First-principles data

[MS-PBEl] inverse Heusler GaCoFe2: average volume per atom = 11.6 A^3/atom [lab value: GaCoFe2 (Fm-3m): volume = 11.99 Å³/atom (diffraction)]
[DFT-PBEsol] AlPtMg (P6_3/mmc): average volume per atom = 15.8 A^3/atom
[MACE-MPA-0 (machine-learned potential)] RhCoCr6 (Pm-3), superlattice, 1/1 stacking: average volume per atom = 12.0 A^3/atom
[PET-OMAD-S (machine-learned potential)] SrCaAg2P2 (P-3m1): average volume per atom = 21.3 A^3/atom
[DFT (r2SCAN)] VTiN2 (R-3m), superlattice, 2/2 stacking: average volume per atom = 9.1 A^3/atom
[mBEEF] Pd2B (Pnnm): average volume per atom = 12.5 A^3/atom [lab value: volume = 12.47 Å³/atom (diffraction)]
[SevenNet-0 (machine-learned potential)] GaPdNiSrSi (Pma2), superlattice, 2/2 stacking: average volume per atom = 18.4 A^3/atom
[DFT-PBEsol] SrO2 (C2/c): average volume per atom = 14.8 A^3/atom [lab value: SrO2 (I4/mmm): volume = 13.76 Å³/atom (diffraction)]
[DFT-PBEsol] CoFeC (P2/m), superlattice, 1/1 stacking: average volume per atom = 8.9 A^3/atom
[DFT-PBEsol] perovskite barium metastannate: average volume per atom = 14.0 A^3/atom [lab value: volume = 13.87 Å³/atom (diffraction)]
[DFT-PBEsol] Ni3PtFe2 (P4/mmm): average volume per atom = 11.6 A^3/atom
[DFT (LDA)] AuAg (Pm-3m), superlattice, 1/1 stacking: average volume per atom = 16.5 A^3/atom